Calculated properties

Task: estimate the GGA-PBEsol result for tetragonal TiZrC₂ (I4₁/amd, no. 141) (lattice fixed to that of HfZrC₂).
Answer: average nearest-neighbour interatomic distance 2.282 angstrom and average distance from the Ti site to its 6 nearest neighbors 2.303 angstrom

Q: What does GGA-PBEsol give for cubic yttrium hexaboride (Pm3̄m, no. 221) (under an applied pressure of 5 GPa)?
A: The a is 4.039 angstrom, the ρ_calc is 3.874 g/cm^3, the average nearest-neighbour interatomic distance is 1.798 angstrom, the d_min(Y–first shell) is 2.967 angstrom, the distance from Y to its farthest first-shell neighbor is 2.967 angstrom and the volumetric strain is -2.653 %.
Experimentally, YB6 (D2_1 (CaB6 type), Pm-3m) at ambient pressure has a = 4.07 Å. Experimentally, YB6 (Pm-3m) at ambient pressure has a density of 3.7 g/cm³.

Task: estimate the PET-OMAD-S (machine-learned potential) result for rock salt yttrium monoselenide (Fm3̄m, no. 225).
Answer: modulus of rigidity (Hill average) 24.12 GPa, aggregate Young's modulus Y (VRH) 65.51 GPa, C11 201.4 GPa, C12 14.75 GPa, C44 4.93 GPa and ω_max(Γ) of the simulation cell 209.5 cm-1

Task: estimate the GGA-PBEsol result for half-Heusler titanium cobalt antimonide (under biaxial strain of +2.4% in the (001) plane, other dimensions fixed).
Answer: average nearest-neighbour interatomic distance 2.559 angstrom, d_min(Co–first shell) 2.559 angstrom and distance from Co to its farthest first-shell neighbor 2.559 angstrom

Q: What does GW (G0W0 from PBEsol) give for cubic Ga₃AlSb₄ (P4̄3m, no. 215)?
A: The calculated Eg is 0.9 eV.

Task: estimate the r²SCAN result for cristobalite-type boron phosphate (I4̄, no. 82) (+1.5% equibiaxial strain in (001)).
Answer: elastic strain energy 0.782 meV/atom and mean in-plane stress σ∥ (positive = tensile) 1.338 GPa

Task: estimate the PW91 result for trigonal Pt₂In₃ (P3̄m1, no. 164).
Answer: average DOS within approximately ±0.2 eV of the Fermi level 0.260 states/eV per atom

Task: estimate the GGA-PBEsol result for rhombohedral SnN₃ (R3̄m, no. 166).
Answer: bulk modulus B0 106 GPa

Q: What does GGA-PBE give for tetragonal WTaAl₂ (P4/mmm, no. 123) (lattice fixed to that of TiTaAl₂) (remark: without LO-TO splitting)?
A: The highest-frequency Γ mode without LO–TO splitting is 309 cm-1.

Q: What does GGA-PBEsol give for barium-I (uniaxial strain ∥ [111]: +1.2%)?
A: The a is 4.899 angstrom, the ρ_calc is 3.879 g/cm^3, the average nearest-neighbour interatomic distance is 4.231 angstrom, the d_min(Ba–first shell) is 4.231 angstrom, the distance from Ba to its farthest first-shell neighbor is 4.279 angstrom and the mean lateral strain ε_lat is -0.072 %.
Experimentally, unstrained Ba (Im-3m) has a density of 3.65 g/cm³ (293 K). Experimentally, unstrained Ba (cI2, Im-3m) has a = 5.025 Å.

Task: estimate the HSE06@PBE result for zinc blende boron phosphide (F4̄3m, no. 216) (under uniaxial strain of +1.5% in the [111] direction, other dimensions fixed).
Answer: calculated Eg 1.9 eV
Experimentally, unstrained BP (adamantine, F-43m) has a band gap of 2.0 eV (300 K).

Task: estimate the RPBE result for NbTaMo2 (Fm-3m) (on the lattice of NbWMo2).
Answer: average DOS within approximately ±0.2 eV of the Fermi level 0.568 states/eV per atom and mean carrier speed at the Fermi energy 8.258 10⁵ m/s

Q: What does PBEsol+SOC give for VZrTi2N2 (Amm2)?
A: The average DOS within approximately ±0.2 eV of the Fermi level is 0.563 states/eV per atom.

Task: estimate the GGA-PBEsol result for cubic titanium monosilicide (Fm3̄m, no. 225).
Answer: mean free path of electrons at 300 K 8.238 nm

Q: What does PET-OMAD-S (machine-learned potential) give for Rb3As (P63/mmc)?
A: The C44 is 4.20 GPa, the VRH Poisson's ratio is 0.302, the aggregate compressional wave velocity VP is 2.316 km s⁻¹, the transverse wave speed cT in a polycrystalline solid is 1.233 km s⁻¹ and the θD from elastic constants is 118.2 K.

Q: What does GGA-PBEsol give for SrIr2 (Fd-3m)?
A: The bulk modulus B0 is 167 GPa.
In the lab, SrIr2 (Fd-3m) shows a bulk modulus of 148.7 GPa (cubic Laves phase C15 (MgCu2 type)).

Q: What does GGA-PBEsol give for tetragonal TiTaWAl₅ (P4/mmm, no. 123) (remark: without LO-TO splitting)?
A: The highest-frequency Γ mode without LO–TO splitting is 337 cm-1.

Q: What does r²SCAN+D3(BJ) give for cubic magnesium silicide (-0.8% equibiaxial strain in (001))?
A: The atomic volume is 21 Å3/atom.
Experimentally, unstrained Mg2Si (Fm-3m) has a volume of 21.22 Å³/atom (diffraction).

Q: What does PBE+SOC give for NaCl-type hafnium carbide?
A: The atomic volume is 13 Å3/atom.

Task: estimate the AM05 result for B2 PdCu (Pm-3m).
Answer: atomic volume 13 Å3/atom
When it is measured, the volume is 13.34 Å³/atom (diffraction).

Q: What does r²SCAN give for AuCu3-type YSn₃ (Pm3̄m, no. 221)?
A: The atomic volume is 26 Å3/atom.

Q: What does PET-OMAD-S (machine-learned potential) give for epsilon-iron monosilicide?
A: The aggregate compressional wave velocity VP is 7.666 km s⁻¹, the transverse wave speed cT in a polycrystalline solid is 4.427 km s⁻¹ and the θD from elastic constants is 664.8 K.
Measurements on it find a Debye temperature of 680 K (B20, from elastic constants).

Task: estimate the r²SCAN result for aluminum arsenide.
Answer: effective mass of electrons 0.32 m₀
When it is measured, the electron mass is 0.71 m_e (zinc blende, density-of-states).

Q: What does PET-OMAD-S (machine-learned potential) give for AlB2-type hafnium diboride (P6/mmm, no. 191)?
A: The ΔEf is -1.0 eV per atom.
Experiment gives it a formation enthalpy of -80 kcal/mol (298 K).